DFT results

With DFT-r2SCAN, we obtain for CGeSiSn (space group P3m1) a mean density of states in a window of roughly ±0.4 eV centred on E_F of 0.143 states/eV per atom.

Calculations on Co3Fe2Ni3 (space group P-4m2) with DFT-PBE yield a formation energy per atom of -0.05 eV atom⁻¹.

With r2SCAN+D3(BJ)-ATM, we obtain for AlGaInO6Y (space group R3) a V/N of 10.6 Å³ per atom.

Measurements on unstrained BeO (P63mc) find a volume of 6.90 Å³/atom (diffraction). Calculations on wurtzite BeO (space group P63mc) ((10-10) plane strained biaxially by +1.6%) with DFT-PBEsol yield a V/N of 7.1 Å³ per atom.

With DFT-r2SCAN, we obtain for K6O7Si2 (space group P21/c) (pressurized to 8 GPa) a length of lattice vector a of 6.135 angstrom, a length of lattice vector b of 8.614 angstrom, a c of 10.33 angstrom, a crystallographic density D_x of 2.981 g/cm³, an average nearest-neighbour interatomic distance of 1.994 angstrom and a smallest first-neighbour distance of potassium of 2.510 angstrom.

Experimentally, O2Si (P3221) has a = 4.91, c = 5.371 Å (α-quartz, polycrystal, natural mineral in ore, XRD Rietveld refinement) and a density of 2.65 g/cm³ (α-quartz (low quartz)). With DFT-PBE, we obtain for α-quartz O2Si a length of lattice vector a of 5.023 angstrom, a c of 5.518 angstrom, a crystallographic density D_x of 2.482 g/cm³, an average nearest-neighbour interatomic distance of 1.636 angstrom, a smallest first-neighbour distance of silicon of 1.636 angstrom and a maximum first-shell bond length around silicon of 1.639 angstrom.

Calculations on CrKO7P2 (space group C2) with PET-OMat-S (machine-learned potential) yield a V/N of 15.9 Å³ per atom.

Experiment gives HfO2 (phase not stated) a density of 10.2 g/cm³. With PBE+D3(BJ), we obtain for HfO2 (space group P-3m1) (remark: doubtful) a crystallographic density D_x of 8.249 g/cm³.

In the lab, O2Ti (anatase, I41/amd) shows a hole mass of 0.8 m_e (298 K). With vdW-DF-cx, we obtain for O2Ti-II a directional harmonic mean hole mass ⟨1/m_h*⟩⁻¹ of 1.441 m_e.

With DFT (LDA), we obtain for AgGaOSe (space group R3m) (on the lattice of AgGaOS) (remark: doubtful) a Fermi velocity averaged over the Fermi surface of 4.715 10⁵ m/s.

With DFT-PBE, we obtain for monoclinic AgO ((001) plane strained biaxially by -0.8%) (remark: without LO-TO splitting) a highest Γ-point phonon frequency of 517 1/cm.

Calculations on Ge5Si7 (space group P3m1) with GFN1-xTB (tight binding) yield a V/N of 22.9 Å³ per atom.

Calculations on As4BIn3 (space group Pm) (ε_[010] = +1.5%, uniaxial) with DFT (LDA) yield an elastic strain energy of 1.281 meV atom⁻¹ and a σ (uniaxial, tension positive) of 1.151 GPa.

With DFT (LDA), we obtain for ordered In0.8Ga0.2Sb (space group R3m) (pressurized to 6 GPa) a V/N of 29.7 Å³ per atom.

With PBE0, we obtain for thortveitite-type As2Cd2O7 (space group C2/m) a theoretical band-gap energy of 4.18 eV.

In the lab, AlSb (F-43m) shows a volume of 28.86 Å³/atom (diffraction). With DFT-PBE, we obtain for AlSb (space group F-43m) a V/N of 30.1 Å³ per atom.

With mBJ, we obtain for In2GaPSb2 (space group Imm2) (+3.6% shear strain between [100] and [001]) (remark: doubtful: the gap is so narrow that the bands may be crossed or inverted) a theoretical band-gap energy of 0.10 eV.

Calculations on MnP-type GeNi with WC yield a mean density of states in a window of roughly ±0.2 eV centred on E_F of 0.330 states/eV per atom.

Calculations on CrMg2MoO8 (space group Amm2) with DFT-PBE yield an effective mass of electrons of 3.40 m_e.

Calculations on CrN2Zr (space group P-3m1) with DFT-PBEsol (remark: not the ground state) yield a V/N of 10.4 Å³ per atom.

Calculations on TiVZn6 (space group P4/mmm) with DFT-PBE yield a length of lattice vector a of 3.875 angstrom, a c of 7.735 angstrom, a crystallographic density D_x of 7.021 g/cm³, an average nearest-neighbour interatomic distance of 2.714 angstrom, a smallest first-neighbour distance of vanadium of 2.706 angstrom and a maximum first-shell bond length around vanadium of 2.740 angstrom.

With DFT-r2SCAN, we obtain for LiNi (space group Pm-3m) (on the lattice of LiAu) (remark: doubtful) a mean density of states in a window of roughly ±0.2 eV centred on E_F of 0.761 states/eV per atom, a Fermi velocity averaged over the Fermi surface of 3.997 10⁵ m/s and a spin polarization around the Fermi energy of -67.00 %.

With DFT-PBE, we obtain for InO3Sc (space group R3c) a directional harmonic mean hole mass ⟨1/m_h*⟩⁻¹ of 1.798 m_e, a VRH shear modulus G of 68.12 GPa, a Hill-averaged Young's modulus of 179.2 GPa, an elastic constant C11 of 274.7 GPa and an elastic constant C12 of 138.2 GPa.

Calculations on ordered Sn0.5Ge0.5S0.5Se0.5 (space group Pm) ((001) plane strained biaxially by +1.5%) with HSE06@PBE yield a theoretical band-gap energy of 1.33 eV.

Calculations on MgO12PbSb4 (space group P-31m) with DFT-PBEsol yield a theoretical E_g^dir of 2.538 eV.

Calculations on GeReS2Se2 (space group P3m1) with rev-vdW-DF2 yield a formation energy per atom of -0.16 eV atom⁻¹.

Calculations on FeMnNi (space group Imm2) ((001) plane strained biaxially by +2.4%) with TPSS (remark: doubtful: the average over energy may be far from the value at the Fermi level itself, and can even change the other way) yield a mean density of states in a window of roughly ±0.2 eV centred on E_F of 1.485 states/eV per atom.

With DFT-PBEsol, we obtain for ordered Sc0.5In0.5N (space group R-3m) (pressurized to 2 GPa) a volume strain ε_V of -0.994 %.

With DFT-r2SCAN, we obtain for In3AlN3As (space group P3m1) a mean density of states in a window of roughly ±0.4 eV centred on E_F of 0.056 states/eV per atom.

In the lab, SZn (zincblende, F-43m) shows a static permittivity of 7.9 (at 400 MHz). With DFT-PBEsol, we obtain for wurtzite SZn a low-frequency dielectric constant of 8.8.

With DFT-HSE06, we obtain for FeNa4O3 (space group Cc) (moments aligned ferromagnetically) a net spin moment of 0.50 Bohr magnetons per atom.

With DFT-r2SCAN, we obtain for Al6TaTi (space group Cmmm) a length of lattice vector a of 5.409 angstrom, a length of lattice vector b of 8.549 angstrom, a c of 5.408 angstrom, a crystallographic density D_x of 5.189 g/cm³ and an average nearest-neighbour interatomic distance of 2.700 angstrom.